First-principles data

r²SCAN+U ΔSCF, scaled to measurement gives SrCa2O3 (Immm, no. 71) an estimated energy of Ce³⁺'s lowest 4f-5d absorption of 2.48 eV. r²SCAN+U ΔSCF, scaled to measurement gives SrAl2S4 (Cccm, no. 66) an estimated energy of Ce³⁺'s lowest 4f-5d absorption of 3.20 eV. r²SCAN+U ΔSCF, scaled to measurement predicts that Sr4Zr3O10 (Pbca, no. 61) has an estimated energy of Ce³⁺'s lowest 4f-5d absorption of 3.29 eV. r²SCAN+U ΔSCF, scaled to measurement gives Ba2Cd2(PO4)2(SeO3) (P21/c) an estimated energy of Ce³⁺'s lowest 4f-5d absorption of 4.01 eV. r²SCAN+U ΔSCF, scaled to measurement predicts that sodalite-type Sr4Al6O12S has an estimated energy of Ce³⁺'s lowest 4f-5d absorption of 3.83 eV. r²SCAN+U ΔSCF, scaled to measurement predicts that Lu(SeO3)Cl (Pnma, no. 62) has an estimated energy of Ce³⁺'s lowest 4f-5d absorption of 3.65 eV. r²SCAN+U ΔSCF, scaled to measurement predicts that SrAlF5 (P21/c) has an estimated energy of Ce³⁺'s lowest 4f-5d absorption of 4.67 eV. PBEsol ΔSCF, scaled to measurement predicts that SrGa2O4 (P2_1/c, no. 14) has an estimated energy of Ce³⁺'s lowest 4f-5d absorption of 3.57 eV. r²SCAN+U ΔSCF, scaled to measurement predicts that Sr2Hf3O8 (C2/m, no. 12) has an estimated energy of Ce³⁺'s lowest 4f-5d absorption of 3.84 eV. r²SCAN+U ΔSCF, scaled to measurement predicts that Sr2CaAlO4F (Ima2, no. 46) has an estimated energy of Ce³⁺'s lowest 4f-5d absorption of 3.29 eV. PBEsol ΔSCF, scaled to measurement gives Sr3Zr2O7 (I4/mmm, no. 139) an estimated energy of Ce³⁺'s lowest 4f-5d absorption of 3.38 eV. r²SCAN+U ΔSCF, scaled to measurement predicts that LaAl3O6 (C2/c, no. 15) has an estimated energy of Ce³⁺'s lowest 4f-5d absorption of 3.93 eV. r²SCAN+U ΔSCF, scaled to measurement gives Na3GdI2Br4 (P2_1/c, no. 14) an estimated energy of Ce³⁺'s lowest 4f-5d absorption of 3.34 eV. PBEsol ΔSCF, scaled to measurement predicts that YSeF (P6_3/mmc, no. 194) has an estimated energy of Ce³⁺'s lowest 4f-5d absorption of 2.59 eV.